DFT results

Li2LaGaO4 (I-42m, no. 121), with the lattice vectors of Li2LaAlO4; HSE06; calculated lowest direct band-gap energy E_dir 6.239 eV
PbHgBr2I2 (C2/m); rVV10; E_f -0.85 eV/atom
wurtzite GaP (P63mc), +1.6% uniaxial strain along [11-20]; r2SCAN; calculated lowest direct band-gap energy E_dir 1.567 eV; vs measured: GaP (P63mc): band gap = 2.19 eV (nanostructure, film, 10 K, photoluminescence excitation)
CuHg2GaTe2SeS (P1, no. 1); PBEsol; isotropic shear modulus μ (Hill approximation) 19.65 GPa; Hill Young's modulus EH 52.68 GPa; maximum phonon frequency at Γ (simulation cell) 295.8 cm-1; enthalpy of mixing ΔH_mix from the Cm end members CuHg2GaTe3S and CuHg2GaSe3S 1.035 meV per atom; Voigt-Reuss-Hill Poisson ratio ν_VRH 0.340; speed of sound (longitudinal, polycrystalline) 3.399 km/s
LaCdSi2 (P-3m1, no. 164); HSE06; calculated energy band gap 0.00 eV
Mn2GaC MAX phase (P63/mmc, no. 194); PBEsol (remark: without LO-TO splitting); highest-frequency Γ mode without LO–TO splitting 655 cm-1
V3C (Cmcm, no. 63); PET-OMat-S (machine-learned potential); mean atomic volume 10.9 A^3/atom
sodium metagallate (NaGaO2) (I-42d, no. 122); HSEsol; calculated energy band gap 4.38 eV
CsKRb2Li4Te4 (I4mm, no. 107); r²SCAN+D4; static εr 8.1
TiPdGe (P-62m, no. 189), uniaxial strain ∥ [11-20]: +0.5%; HSE06; mean atomic volume 15.4 A^3/atom; vs measured: unstrained TiPdGe (P-62m): volume = 15.52 Å³/atom (293 K, diffraction)
Ga2Al2As3Bi (Cmm2, no. 35); LDA; mean atomic volume 24.3 A^3/atom
RbZnScBr6 (P312, no. 149); HSE06; mean atomic volume 35.3 A^3/atom
In3Al3NP5 (P3m1), +1.5% uniaxial strain along [1-100]; r2SCAN; a-axis length 3.955 Å; lattice constant c 19.21 Å; density 3.831 g/cm3; average nearest-neighbor distance 2.341 Å; shortest N–X distance (X in the first shell) 2.169 Å; largest N–ligand distance in the first coordination shell 2.363 Å
InAl2BN4 (P-42m, no. 111), at 2.5 GPa; LDA; calculated energy band gap 2.14 eV
Cd2BeSeTe2 (Imm2, no. 44); PBEsol (remark: without LO-TO splitting); highest-frequency Γ mode without LO–TO splitting 435 cm-1
BaZn2As2 (P4/mmm); rev-vdW-DF2; calculated energy band gap 0.00 eV; vs measured: BaZn2As2 (tetragonal ThCr2Si2-type (beta), I4/mmm): band gap = 0.23 eV (ceramic, four-probe dc conductivity)